{"formula": "CuTiSb", "sg": "I4/mmm, #139", "xc": "r²SCAN", "volume per atom [Å³/atom]": 17.2}
{"formula": "Ga₄PSb₃", "sg": "P-43m, #215", "xc": "r²SCAN", "volume per atom [Å³/atom]": 26.5}
{"formula": "Sc₃BiYLaO₉", "sg": "Cm, #8", "xc": "SevenNet-0+D3(BJ) (machine-learned potential)", "volume per atom [Å³/atom]": 13.2}
{"formula": "MoNbAs₃", "sg": "Cm, #8", "xc": "PET-OMAD-S (machine-learned potential)", "volume per atom [Å³/atom]": 17.7}
{"formula": "LaYNb2O8", "sg": "I-4", "xc": "HSE06", "volume per atom [Å³/atom]": 13.2}
{"formula": "Au₃Pt₂Ba", "sg": "P6/mmm, #191", "xc": "r2SCAN+SOC", "volume per atom [Å³/atom]": 20.9}
{"formula": "Au3Sn2", "sg": "Fdd2", "xc": "PET-OMat-S (machine-learned potential)", "volume per atom [Å³/atom]": 21.7}
{"formula": "Ni₂Co₃V", "sg": "C2/m, #12", "xc": "r²SCAN", "remark": "doubtful", "volume per atom [Å³/atom]": 11.0}
{"formula": "Sn₂Ca₂SeS₃", "sg": "I4/mmm, #139", "xc": "HSE06", "volume per atom [Å³/atom]": 24.6}
{"formula": "Ga₃NiRh₂Hf₃", "sg": "P-62m, #189", "xc": "r²SCAN", "volume per atom [Å³/atom]": 16.1}
{"formula": "BiAgOS", "sg": "P4/nmm, #129", "xc": "HSE06+D3", "volume per atom [Å³/atom]": 17.4}
{"formula": "ZrMgN₂", "sg": "R-3m, #166", "xc": "r²SCAN", "volume per atom [Å³/atom]": 11.4}
{"formula": "GaIn₃Sr₂O₈", "sg": "R-3m, #166", "xc": "r²SCAN", "volume per atom [Å³/atom]": 14.4}
{"formula": "HgZn4STe4", "sg": "I-4", "xc": "GAM", "volume per atom [Å³/atom]": 30.3}
{"formula": "Pb₂SeTe", "sg": "R3m, #160", "xc": "PBEsol", "volume per atom [Å³/atom]": 31.4}
{"formula": "PtSn₃S₈", "sg": "P-3m1, #164", "xc": "r2SCAN+D3(BJ)", "volume per atom [Å³/atom]": 21.8}
{"formula": "BiPd₄Pt₄", "sg": "I4/mmm, #139", "xc": "PBEsol", "volume per atom [Å³/atom]": 15.7}
{"formula": "In₃Al₅Pt₆Si", "sg": "R3, #146", "xc": "MS-B86bl", "volume per atom [Å³/atom]": 17.2}
{"formula": "GaZr₄Hf₂Sb₂", "sg": "Amm2, #38", "xc": "PET-MAD-S 1.6 (machine-learned potential)", "volume per atom [Å³/atom]": 21.9}
{"formula": "Zr2Ti2Si3GeTe4", "sg": "Fmm2", "xc": "HISS", "remark": "doubtful: it relaxed to a cell whose proportions differ from the given one's by over 8%", "volume per atom [Å³/atom]": 21.7}
{"formula": "HfTiCN", "sg": "P4/mmm, #123", "xc": "PBEsol", "volume per atom [Å³/atom]": 10.7}
{"formula": "AuCaBaO₂Cl", "sg": "P2/m, #10", "xc": "AM05", "volume per atom [Å³/atom]": 22.2}
{"formula": "L10 PtV", "experiment": "volume 14.08 Å³/atom (diffraction)", "xc": "r²SCAN", "volume per atom [Å³/atom]": 14.0}
{"formula": "Ge₂HfTiO₆", "sg": "R3m, #160", "xc": "HSE06", "volume per atom [Å³/atom]": 13.1}